Computed values

Formula	Symmetry	System	Method	Remark	Result	experiment
In6BP5As2	I4mm, tetragonal	-	PET-OMAD-S (machine-learned potential)	-	ΔEf 0.1 eV atom⁻¹	-
GeZr2O6	P-3m1	-	PBE	-	ρ 6.092 g cm⁻³; average nearest-neighbor distance ⟨dNN⟩ 2.123 Å; lattice parameter a 3.569 Å; c 8.674 Å; mean distance between the germanium site and the 8 closest atoms 2.118 Å	-
TaPbS2	P63/mmc	-	PBEsol	doubtful: it includes the strain energy of another functional's geometry	ΔEf -0.9 eV atom⁻¹	-
SiC7	P-43m, cubic	ε_biax = -1% in the (001) plane	mBJ	-	calculated minimum direct energy gap 3.678 eV	-
WNb3S7Se	P3m1, trigonal	ε_biax = +0.5% in the (0001) plane	PBE+D3(BJ)	-	volume per atom 19 A^3/atom	-
ordered PbTe0.25Se0.75	Pm-3m, cubic	-2.4% strain applied along the [111] axis	GFN1-xTB (tight binding)	-	strain energy 2.322 meV atom⁻¹; uniaxial stress (+ tensile, − compressive) -1.099 GPa	-
tungsten iridium oxide WIrO4	Pmmm, orthorhombic	-	PBE	-	volume per atom 11 A^3/atom	-
ordered Cd0.75Zn0.25S	P-43m, cubic	ε_biax = +1% in the (001) plane	PBEsol	-	volume per atom 23 A^3/atom	-
ruthenium iridium oxide RuIrO4	P2_1/c, monoclinic	(001) biaxial strain, ε∥ = -4.5%, ε⊥ = 0	r²SCAN	-	near-Fermi-level density of states (DOS, window half-width ≈ 0.4 eV) 0.492 states/eV per atom; strain energy 99.95 meV atom⁻¹; mean in-plane stress σ∥ (positive = tensile) -40.19 GPa	-
tin silicide SnSi11	P-4m2, tetragonal	ε_biax = +3% in the (001) plane	GFN1-xTB (tight binding)	-	volume per atom 23 A^3/atom	-
Al3BN4	Cm	-	PBEsol	-	electron effective mass m* 0.46 mₑ	-
TaNb2WC2	P3m1	P3m1 order with 30% unlike pairs	PBE	-	ΔEf -0.5 eV atom⁻¹	-
grattarolaite (Fe3PO7)	R3m, rhombohedral	(0001) biaxial strain, ε∥ = -2.25%, ε⊥ = 0	PBEsol	not the ground state	largest atomic spin magnetic moment 3.677 μ_B; strain energy 10.52 meV atom⁻¹; mean in-plane stress σ∥ (positive = tensile) -6.579 GPa	Fe3PO7 (R3m): ordered moment 4.14 μB (for Fe, at 4.5 K, by neutron diffraction, on a powder)
cesium mercury arsenide CsHg4As3	P4/mmm, tetragonal	-	PET-MAD-S 1.6 (machine-learned potential)	doubtful: it relaxed to a cell whose proportions differ from the given one's by over 8%	lowest zone-center optical phonon frequency (negative if imaginary) -33.53 1/cm	-
rubidium nickel telluride Rb2NiTe2	Immm, orthorhombic	-1% strain applied along the [010] axis	PBE	-	volume per atom 35 A^3/atom	-
lanthanum bismuth aluminum oxide LaBiAl2O6	P4/nbm, tetragonal	-	PBE+D3(BJ)	-	orientationally averaged effective hole mass (harmonic average) 1.032 mₑ	-
nickel iridium chloride NiIrCl6	C2, monoclinic	-3% strain applied along the [100] axis	PBE+D3(BJ)	-	maximum first-shell Cl–neighbour separation r_max 2.350 Å; average transverse strain 0.749 %	-
3C-SiC	F-43m, cubic	ε_biax = +2.25% in the (110) plane	PBEsol	-	calculated electronic band gap 1.1 eV	unstrained SiC (3C, F-43m): band gap 2.3 eV (indirect)
rocksalt HfN	-	-	AM05	-	near-Fermi-level density of states (DOS, window half-width ≈ 0.2 eV) 0.300 states/eV per atom; Fermi-surface average of vF 11.07 10⁵ m/s; unscreened plasma energy averaged over polarisation directions 9.345 eV; direction-averaged ρλ 6.493 10⁻¹⁶ Ω m²	HfN (Fm-3m): plasma energy 8.01 eV (film, 295 K, Drude-Lorentz fit to published optical spectra)
intermetallic Fe2CoPt5Ni2	P4mm, tetragonal	ε_biax = -1% in the (100) plane	EAM (force field)	-	strain energy 2.143 meV atom⁻¹; mean in-plane stress σ∥ (positive = tensile) -2.689 GPa	-
gallium selenide GaSe	P6_3/mmc, hexagonal	ε_biax = +3% in the (11-20) plane	WC+SOC	-	near-Fermi-level density of states (DOS, window half-width ≈ 0.2 eV) 0.318 states/eV per atom	-
Li2PbSb2O7	I4/mmm, tetragonal	-	MACE-MPA-0 (machine-learned potential)	-	shear modulus (VRH average) 68.54 GPa; E_VRH 169.9 GPa; elastic stiffness constant C11 241.5 GPa; elastic stiffness constant C12 82.38 GPa; elastic stiffness constant C13 69.63 GPa; elastic stiffness constant C33 117.5 GPa	-
ordered ZrS0.75Se1.25	P3m1, trigonal	-	r²SCAN	doubtful: it includes the strain energy of another functional's geometry	ΔEf -1.7 eV atom⁻¹	-
α-Si3N4	-	ε_biax = -1% in the (0001) plane	GFN1-xTB (tight binding)	-	volume per atom 11 A^3/atom	unstrained Si3N4 (P31c): volume 10.49 Å³/atom (diffraction)